DFT results

1. PbAg7 (space group Fm-3m): r2SCAN+rVV10 computed band gap 0.00 eV
2. LaMn2Al5 (space group I4/mmm), on the lattice of HfMn2Al5: r2SCAN computed band gap 0.00 eV
3. Co4Y2Si3P (space group P4mm), magnetic moments reversed on every other (001) plane: PBEsol computed band gap 0.00 eV
4. Ta2O5 (space group C2/m): LDA computed band gap 2.09 eV; vs measured: Ta2O5 (phase not stated): band gap 3.9 eV
5. Rb2Na2Pb4SbAs3 (space group Cm), +2% biaxial strain in the (001) plane, other dimensions held: HSE06 computed band gap 0.57 eV
6. Sb5GaP5As (space group Pmm2), lattice fixed to that of In5GaP5As: PBEsol computed band gap 0.00 eV
7. AlGaZnS4 (space group I-4), biaxial ε∥ = -2.4%, (001) plane: HSE06@PBE computed band gap 4.03 eV
8. BiNb2Te3 (space group P-3m1), on the lattice of BiSb2Te3: vdW-DF-cx computed band gap 0.00 eV
9. Mg4Rh2PtAu (space group R-3m): PBEsol+SOC computed band gap 0.00 eV
10. MgZn2O3 (space group P-3m1), +1.6% biaxial strain in the (0001) plane, other dimensions held: DD-r2SCANH computed band gap 4.01 eV; vs measured: MgZn2O3 (alloy, P63mc): band gap 3.99 eV (film, optical transmission)
11. AuRbCs4O2Te (space group P4/mmm), lattice fixed to that of Cs4RbAuO2Se: RS-DDH computed band gap 3.11 eV
12. IrMoTaTi (space group F-43m): MS-B86bl computed band gap 0.00 eV